Simulation summary

formula; space group; system; theory; remark; result; measured
SrNi₂TeO₆; #146; -; r2SCAN+rVV10; -; "calculated max. energy gap near E_F 1.959 eV; calculated HOMO-LUMO energy gap ΔE_HL 1.959 eV"; -
Cs₂LaLuS₄; #164; substitutional Sr on the La site (Sr_La), 1 in every 4 substituted; DD-r2SCANH; doubtful: the k-mesh, or the interpolation on it, may be too coarse; calculated max. energy gap near E_F 3.370 eV; -
Ga₅AlP₂As₄; #156; neutral vacancy on the Ga sublattice (V_Ga) (site 2 of 5), simulation box of 36 atoms; r2SCAN+D3(BJ)-ATM; -; "calculated max. energy gap near E_F 1.103 eV; calculated HOMO-LUMO energy gap ΔE_HL 0.000 eV"; -
Pb₆SnSe₄Te₃; #8; neutral vacancy on the Pb sublattice (V_Pb) (site 1 of 6), simulation box of 42 atoms; HSE06; -; "calculated max. energy gap near E_F 0.686 eV; calculated HOMO-LUMO energy gap ΔE_HL 0.000 eV"; -
AgIn4AlSe8; P-42m; neutral O interstitial, 28-atom cell; HSE06; -; "calculated max. energy gap near E_F 1.335 eV; calculated HOMO-LUMO energy gap ΔE_HL 1.335 eV"; -
LaTiNO2; P1; -; HSE06; -; "calculated max. energy gap near E_F 2.521 eV; calculated HOMO-LUMO energy gap ΔE_HL 2.521 eV"; -
monoclinic gallia; -; substitutional Ni on the Ga site (Ni_Ga) (6-fold site), 12.5% Ni doping; HSE06; doubtful; calculated max. energy gap near E_F 2.097 eV; undoped Ga2O3 (β, C2/m): band gap = 4.8 eV (298 K)
MgZnS₂; #115; neutral He interstitial (Heᵢ), 32-atom supercell at +1.5% (001) epitaxial strain; HSE06; -; "calculated max. energy gap near E_F 3.796 eV; calculated HOMO-LUMO energy gap ΔE_HL 3.796 eV"; -
calcium selenite; #14; -; HSE06; -; "calculated max. energy gap near E_F 5.905 eV; calculated HOMO-LUMO energy gap ΔE_HL 5.905 eV"; -
Ge₂Bi₂Te₅; #160; substitutional Cd on the Bi site (Cd_Bi) (site 2 of 2), 1 in every 8 substituted; r2SCAN; -; "calculated max. energy gap near E_F 0.582 eV; calculated HOMO-LUMO energy gap ΔE_HL 0.000 eV"; -
B1 aluminium nitride; -; substitutional B on the Al site (B_Al), 1 in every 16 substituted; BEEF-vdW; -; "calculated max. energy gap near E_F 3.268 eV; calculated HOMO-LUMO energy gap ΔE_HL 3.268 eV"; undoped AlN (2H, P63mc): band gap = 6.2 eV (direct)
ZrPt2S2Se4; Cm; -; r2SCAN0; -; "calculated max. energy gap near E_F 1.938 eV; calculated HOMO-LUMO energy gap ΔE_HL 1.938 eV"; -
CuSO₃; #12; substitutional Se on the O site (Se_O) (2-fold site), 1 in every 18 substituted; HSE06+D3(BJ); doubtful; calculated max. energy gap near E_F 2.408 eV; -
sulfuric anhydride; #14; -; GW (G₀W₀@r2SCAN); -; "calculated max. energy gap near E_F 9.168 eV; calculated HOMO-LUMO energy gap ΔE_HL 9.168 eV"; -
BaSrTiSe₄; #11; -; HSE06; -; "calculated max. energy gap near E_F 2.641 eV; calculated HOMO-LUMO energy gap ΔE_HL 2.641 eV"; -
Sc2Se3; P-31c; neutral Se interstitial, 40-atom cell; HISS; -; "calculated max. energy gap near E_F 1.980 eV; calculated HOMO-LUMO energy gap ΔE_HL 1.980 eV"; undoped Sc2Se3 (Fddd): band gap = 2.13 eV
barium titanium oxide; #38; -; r2SCAN; -; "calculated max. energy gap near E_F 2.648 eV; calculated HOMO-LUMO energy gap ΔE_HL 2.648 eV"; BaTiO3 (P4mm): band gap = 3.4 eV (bulk)
Ta2GeO6; Cc; In substituting for Ge, 1 in 4; HSE06; -; "calculated max. energy gap near E_F 1.449 eV; calculated HOMO-LUMO energy gap ΔE_HL 1.449 eV; net spin magnetization integrated over the cell 1 μB; largest atomic spin magnetic moment 0.235 μB"; -
Ba₂HfSe₄; #11; substitutional Lu on the Hf site (Lu_Hf), 1 in every 4 substituted; SOGGA11; -; "calculated max. energy gap near E_F 2.114 eV; calculated HOMO-LUMO energy gap ΔE_HL 0.000 eV"; -
ferroelectric LN; #161; neutral F interstitial (Fᵢ), simulation box of 40 atoms; TASK; -; "calculated max. energy gap near E_F 1.990 eV; calculated HOMO-LUMO energy gap ΔE_HL 1.441 eV"; undoped LiNbO3 (R3c): optical gap = 3.78 eV (single crystal, indirect, non-reduced crystal, optical absorption)
KAs₄O₆Br; #191; substitutional Cd on the As site (Cd_As), 1 in every 12 substituted; HSE06; -; "calculated max. energy gap near E_F 4.023 eV; calculated HOMO-LUMO energy gap ΔE_HL 0.000 eV"; -
copper(II) metasilicate; #11; substitutional Ni on the Cu site (Ni_Cu), 1 in every 6 substituted; LDA+U; "not the ground state; doubtful: the run may have ended in a false, metastable or unconverged electronic or spin state"; "calculated max. energy gap near E_F 1.060 eV; calculated HOMO-LUMO energy gap ΔE_HL 1.060 eV"; undoped CuSiO3 (dehydrated dioptase, R-3): band gap = 3.52 eV (powder, 300 K, UV-VIS reflectance)
W₃MoSe₇Te; #6; neutral vacancy on the W sublattice (V_W) (site 3 of 3), simulation box of 24 atoms; HSE06+D3(BJ); -; "calculated max. energy gap near E_F 0.234 eV; calculated HOMO-LUMO energy gap ΔE_HL 0.234 eV"; -
TlBC4N4; C2/c; -; HSE06; -; "calculated max. energy gap near E_F 6.600 eV; calculated HOMO-LUMO energy gap ΔE_HL 6.600 eV"; -
ZnAlAsSe; #160; substitutional Sb on the Se site (Sb_Se), 1 in every 7 substituted; PBE0; doubtful: a missing or small moment may come from starting with too little spin, or none; "calculated max. energy gap near E_F 2.429 eV; net spin magnetization integrated over the cell 0.000 μB; largest atomic spin magnetic moment 0.000 μB"; -
ZnMnSiO₅; #2; -; TM; not the ground state; "calculated max. energy gap near E_F 1.349 eV; calculated HOMO-LUMO energy gap ΔE_HL 1.349 eV"; -
fergusonite lanthanum orthoniobate; -; -; RS-DDH; -; "calculated max. energy gap near E_F 6.293 eV; calculated HOMO-LUMO energy gap ΔE_HL 6.293 eV"; band gap = 4.35 eV (monoclinic fergusonite, powder, UV-vis diffuse reflectance)
potassium calcium trichloride; #63; substitutional Bi on the Ca site (Bi_Ca), 1 in every 6 substituted; HSE06; -; "calculated max. energy gap near E_F 2.730 eV; calculated HOMO-LUMO energy gap ΔE_HL 1.732 eV; net spin magnetization integrated over the cell 1 μB; largest atomic spin magnetic moment 0.414 μB"; -
SrSc2Te4; P21/m; neutral Sr vacancy, 28-atom cell; HSE06; -; "calculated max. energy gap near E_F 0.827 eV; calculated HOMO-LUMO energy gap ΔE_HL 0.827 eV"; -
Si₂Se; -; 2D sheet; HSE06; -; "calculated max. energy gap near E_F 0.699 eV; calculated HOMO-LUMO energy gap ΔE_HL 0.699 eV"; -
TlAu₃O₆; #12; substitutional Mn on the Au site (Mn_Au) (site 2 of 2), 1 in every 9 substituted; RS-DDH; -; "calculated max. energy gap near E_F 2.044 eV; calculated HOMO-LUMO energy gap ΔE_HL 2.044 eV; net spin magnetization integrated over the cell 4 μB; largest atomic spin magnetic moment 3.388 μB"; -
ZrBr2Cl; Amm2; neutral Br vacancy (site 2 of 3), 32-atom cell; HSE06+D3(BJ); -; "calculated max. energy gap near E_F 0.294 eV; calculated HOMO-LUMO energy gap ΔE_HL 0.000 eV"; -